DFT results

Task: estimate the PBEsol result for BiScO3 (space group Pnma).
Answer: volume 13 Å³ per atom
When BiScO3 (C2) is measured, the volume is 13.73 Å³/atom (diffraction).